At the HSE level, Rh3Cu2In (P4/mmm) shows a computed E_gap of 0.00 eV.

At the OFR2 level, YTe (P4/nmm, #129) (with the lattice vectors of ScTe) shows a computed E_gap of 0.00 eV. Experiment gives unstrained YTe (Fm-3m) a band gap of 0 eV (a metal, no gap).

At the LDA (VWN) level, BaFe2C2 (I4/mmm) shows a computed E_gap of 0.00 eV.

At the TPSSh level, K2PbSe2O8 (R-3m, #166) (ε_biax = -2.4% in the (11-20) plane, all other strains zero) shows a computed E_gap of 4.80 eV.

According to HSE, Cs2SnClBr5 (I4mm, #107) has a computed E_gap of 2.80 eV.

At the DD-r2SCANH level, SrZrO2Te (P4mm, #99) shows a computed E_gap of 2.29 eV.

At the LDA level, YNi4Sn (Cmmm, #65) shows a computed E_gap of 0.00 eV.

At the TPSSh level, Na3UO4 (I4/mmm, #139) shows a computed E_gap of 2.32 eV.

According to HSE12s, Na2AuCoO4 (Cm, #8) (ε_biax = +1.5% in the (100) plane, all other strains zero) has a computed E_gap of 3.99 eV.

According to evGW0@r2SCAN, scheelite-type ScVO4 (I41/a, #88) (+1.5% isotropic strain within the (001) plane) has a computed E_gap of 4.53 eV. In experiments on unstrained ScVO4 (I41/amd), the optical gap is 3.49 eV (77 K, lowest band of the luminescence excitation spectrum).

At the HSE level, Ta2Al (P63/mmc, #194) shows a computed E_gap of 0.00 eV. In experiments on Ta2Al (P42/mnm), the band gap is 0 eV (metallic, no gap).

At the HSE level, InGaN2 (R3m, #160) (+1% isotropic strain within the (0001) plane) shows a computed E_gap of 1.22 eV. When In0.5Ga0.5N (alloy, wurtzite, P63mc) is measured, the band gap is 1.75 eV (film, 295 K, optical absorption).

At the r²SCAN level, Ti2NiPd2 (Cm, #8) (remark: doubtful: it relaxed to a cell whose proportions differ from the given one's by over 8%) shows a computed E_gap of 0.00 eV.

At the HSEsol level, Cd2HgSe3 (Cc, #9) shows a computed E_gap of 0.87 eV.

At the LDA level, YAgSeTe (R-3m) shows a computed E_gap of 1.44 eV.

According to LDA, VAu4 (C2/m, #12) has a computed E_gap of 0.00 eV.